Computed values

Tl2PuI4Br2 in C2/m was studied in r2SCAN+rVV10, where its site moments (Pu) equals 4.13 μB, its site moments (I) equals -0.06 μB and its site moments (Br) equals -0.06 μB.
the scandium zirconium fluoride ScZrF6 in Fm-3m was studied in r2SCAN meta-GGA, where its site moments (Sc) equals 0.20 μB and its site moments (Zr) equals 0.32 μB.
the strontium indium oxide Sr6In2O in Fm-3m was studied in r2SCAN meta-GGA, where its site moments (In) equals 0.09 μB.
Sr2Rh2O7 in Fd-3m was studied in r2SCAN meta-GGA, where its site moments (Rh) equals 0.82 μB.
Within r2SCAN meta-GGA, Heusler Co2MnSb in Fm-3m is found to have a site moments (Co) of 1.29 μB and a site moments (Mn) of 3.60 μB.
the chromium neptunium fluoride CrNpF6 in R-3 was studied in r2SCAN+U, where its site moments (Cr) equals 2.47 μB and its site moments (Np) equals 3.41 μB.
UBr3Cl in C2/m was studied in r2SCAN+rVV10, where its site moments (U) equals 1.92 μB.
Within r2SCAN meta-GGA, MnCo3 intermetallic in Pmmn is found to have a site moments (Mn) of 3.38 μB. In the lab, Co0.75Mn0.25 (alloy, Fm-3m) shows an ordered moment of 0.21 μB (for Mn, average moment).
Within r2SCAN meta-GGA, the europium cobalt arsenide EuCo2As2 in I4/mmm is found to have a site moments (Eu) of 6.76 μB and a site moments (Co) of 0.93 μB. When it is measured, the ordered moment is 7.26 μB (ThCr2Si2 type, single crystal, for Eu, 5 K, single-crystal neutron diffraction).
Within r2SCAN meta-GGA, Ti6InC in R-3 is found to have a site moments (Ti) of 0.07 μB.
Within r2SCAN+U+rVV10, CoSb2S2O4F12 in P-1 is found to have a site moments (Co) of 2.65 μB.
Within r2SCAN meta-GGA, Sc5HfIn2 intermetallic in Pbam is found to have a site moments (Hf) of 0.64 μB and a site moments (In) of -0.06 μB.